Q: What does HSE06 hybrid DFT give for Be2Zn2STe3 (Pmm2, orthorhombic) (at 1.5 GPa)?
A: The calculated band gap is 2.4 eV.

Task: estimate the HSE03 result for a 2D sheet of Hf2SSe3.
Answer: calculated band gap 1.2 eV

Q: What does r2SCAN meta-GGA give for columbite-type tin(IV) oxide (-1.5% biaxial strain in the (100) plane)?
A: The calculated band gap is 2.2 eV.
Measurements on SnO2 (Pbcn) find a band gap of 3.74 eV (film, optical transmission).

Task: estimate the DFT (PBEsol) result for Pt2NiCo3 (C2/m).
Answer: calculated band gap 0.0 eV

Q: What does PBE0 give for CuS2C2O6F6 (P-1, triclinic)?
A: The calculated band gap is 4.0 eV.

Q: What does r2SCAN+rVV10 give for trinickel tetraselenide (R-3m, rhombohedral)?
A: The calculated band gap is 0.0 eV.
In the lab, Ni3Se4 (C2/m) shows a band gap of 0 eV (metallic, no gap).

Task: estimate the DFT-LDA result for Ti2WMoS8 (Imm2, orthorhombic).
Answer: calculated band gap 0.0 eV

Q: What does GW (G0W0 from PBEsol) give for Mg2CdZnTe4 (Cm, monoclinic) (-1.5% uniaxial strain along [001])?
A: The calculated band gap is 2.3 eV.

Q: What does PBEsol0 give for C11H15CuCl2N2O2 (P1)?
A: The calculated band gap is 2.2 eV.

Q: What does TASK give for C8H6N2O2Te4 (P-1, triclinic) (at 4 GPa)?
A: The calculated band gap is 0.0 eV.

Q: What does PBEsol+SOC give for MnPd10 (C2/m, monoclinic)?
A: The calculated band gap is 0.0 eV.

Task: estimate the r2SCAN0 result for FeS6F2 (P-1) (spins alternating (010) planes).
Answer: calculated band gap 3.5 eV

Task: estimate the rev-vdW-DF2 result for TiNb2MoS8 (Imm2, orthorhombic).
Answer: calculated band gap 0.0 eV

Task: estimate the vdW-DF3-opt2 result for RbMgAuTe2 (Cmme, orthorhombic).
Answer: calculated band gap 1.9 eV

Q: What does DFT (PBEsol) give for Fe5Co6Ga (Cmmm, orthorhombic) (+2.25% shear strain between [001] and [010])?
A: The calculated band gap is 0.0 eV.

Task: estimate the r2SCAN meta-GGA result for Mg2HgZnS4 (Cm, monoclinic) (-1.5% biaxial strain in the (010) plane).
Answer: calculated band gap 1.9 eV

Task: estimate the HSE06+D3(BJ) result for TeSe2 (P41212, tetragonal).
Answer: calculated band gap 1.0 eV

Task: estimate the DFT-LDA result for TaMo2Se6 (Cm, monoclinic) (-2.4% biaxial strain in the (001) plane).
Answer: calculated band gap 0.0 eV

Q: What does HSE06 hybrid DFT give for IrRh6In (P4/mmm, tetragonal) (+1.5% uniaxial strain along [001])?
A: The calculated band gap is 0.0 eV.

Q: What does PBEsol+DMFT give for Ni2AgAl5 (P2, monoclinic)?
A: The calculated band gap is 0.0 eV.

Q: What does GLLB-SC give for InS (Pnnm) (+0.5% uniaxial strain along [001])?
A: The calculated band gap is 2.9 eV.
As measured, unstrained InS (β, orthorhombic, Pnnm) has a band gap of 2.07 eV (indirect).

Task: estimate the BLYP+D3(BJ) result for MgHg6Se5Te2 (R3m).
Answer: calculated band gap 0.0 eV

Task: estimate the B3LYP result for In5GaP5Sb (Pmm2, orthorhombic).
Answer: calculated band gap 1.0 eV

Task: estimate the HSE06 hybrid DFT result for paramelaconite (Cu4O3) (-0.8% biaxial strain in the (110) plane) (remark: doubtful).
Answer: calculated band gap 1.8 eV
When Cu4O3 (paramelaconite, I41/amd) is measured, the optical gap is 1.75 eV (298 K, approximate, sputtered film, direct allowed transition assumed, Tauc plot).

Q: What does HSE06 hybrid DFT give for In3Ga3PSb5 (Pmm2, orthorhombic)?
A: The calculated band gap is 0.0 eV.

Q: What does rev-vdW-DF2 give for corrosive sublimate (R-3m, rhombohedral) (on the lattice of CdCl2)?
A: The calculated band gap is 1.9 eV.
In the lab, unstrained HgCl2 (Pnma) shows a band gap of 4.4 eV.

Task: estimate the DD-r2SCANH result for As4Te3S3 (Cm, monoclinic) (+2.4% biaxial strain in the (001) plane).
Answer: calculated band gap 0.9 eV

Task: estimate the DFT-LDA result for Pd6Si (P4/mmm) (at 4 GPa).
Answer: calculated band gap 0.0 eV

Q: What does PBEsol+DMFT give for Ca2FeIr4Ge3 (P-4m2)?
A: The calculated band gap is 0.0 eV.

Task: estimate the B1WC result for Mg5HgS4Se2 (P3m1, trigonal) (-4.5% biaxial strain in the (11-20) plane, other dimensions held).
Answer: calculated band gap 2.4 eV

Task: estimate the r2SCAN meta-GGA result for Ti2HfMoC4 (C2/m, monoclinic) (+1.5% biaxial strain in the (001) plane).
Answer: calculated band gap 0.0 eV

Task: estimate the DFT (PBEsol) result for PdAg2Sn4 (R-3m, rhombohedral).
Answer: calculated band gap 0.0 eV